Simulation summary

| compound | space group | system | functional | atomic volume [Å³/atom] | measured |
|---|---|---|---|---|---|
| AgNaP2S6 | C2, No. 5 | - | HSE06 hybrid DFT | 25.9 | - |
| Ga2BaSiSe6 | P1, No. 1 | - | r2SCAN+rVV10 | 26.2 | - |
| Cu4NdTe4 | R-3m, No. 166 | - | r2SCAN+rVV10 | 25.1 | - |
| VTi2H7 | Cmcm, No. 63 | - | r2SCAN meta-GGA | 6.3 | - |
| LiNiIrO4 | Imma | - | r2SCAN+U | 10.8 | - |
| LuB2C2 | P4/mbm, No. 127 | - | DFT (PBEsol) | 9.5 | volume 9.76 Å³/atom (diffraction) |
| VSiSb | P4/nmm | - | DFT (PBE) | 16.6 | - |
| GaI3 | Cmcm, No. 63 | - | r2SCAN+D4 | 43.3 | GaI3 (P21/c): volume 41.08 Å³/atom (diffraction) |
| K2Lu2MnO5 | P3m1 | - | r2SCAN meta-GGA | 14.7 | - |
| SnGaNi6 | P-6m2, No. 187 | - | r2SCAN+rVV10 | 11.7 | - |
| La3VAs5 | P63/mcm | - | DFT (PBE) | 23.1 | - |
| VTl2CsS4 | I-42m, No. 121 | - | DFT (PBE) | 31.3 | - |
| Cs2ThO3 | P63/mcm | - | r2SCAN meta-GGA | 23.5 | - |
| BeCoFeV | P42/mmc, No. 131 | - | r2SCAN meta-GGA | 10.1 | - |
| K2CsBO3 | Pmmn, No. 59 | - | r2SCAN meta-GGA | 18.3 | - |
| Bi2LuO4Br | P4/mmm, No. 123 | - | r2SCAN meta-GGA | 17.1 | volume 16.82 Å³/atom (diffraction) |
| LiSn | P2/m | - | r2SCAN meta-GGA | 20.6 | volume 20.53 Å³/atom (diffraction) |
| MgAuAl | P-62m | - | r2SCAN meta-GGA | 17.7 | - |
| AgYAs | P4/nmm, No. 129 | NSP calculation | r2SCAN meta-GGA | 22.7 | - |
| Li2PbF6 | P-31m | - | r2SCAN+rVV10 | 11.0 | - |
| PdNiRb2F6 | Fm-3m, No. 225 | - | r2SCAN+U | 14.7 | - |
| Mg2OsN4 | I-42d | - | r2SCAN meta-GGA | 13.7 | - |
| CrRb3F7 | P4/mbm, No. 127 | - | r2SCAN+U | 17.2 | volume 17.53 Å³/atom (diffraction) |
| TiBe2PbO5 | R3m, No. 160 | - | r2SCAN meta-GGA | 10.5 | - |
| Ga2Na2As2O | R3m, No. 160 | - | r2SCAN meta-GGA | 19.6 | - |
| NpBa2CsO6 | P21, No. 4 | - | r2SCAN meta-GGA | 18.9 | - |
| Cr2MoSi6 | C222, No. 21 | - | r2SCAN meta-GGA | 12.2 | - |
| PdHfGe | F-43m, No. 216 | - | r2SCAN meta-GGA | 18.9 | - |
| TlRh4As3 | Imm2, No. 44 | - | r2SCAN meta-GGA | 16.7 | - |
| MgSrC4 | R32, No. 155 | - | r2SCAN meta-GGA | 18.5 | - |
| Fe7As | Im-3m, No. 229 | - | r2SCAN meta-GGA | 12.1 | - |
| Y2Ti2O4Se3 | I4/mmm | - | HSE06 hybrid DFT | 17.2 | - |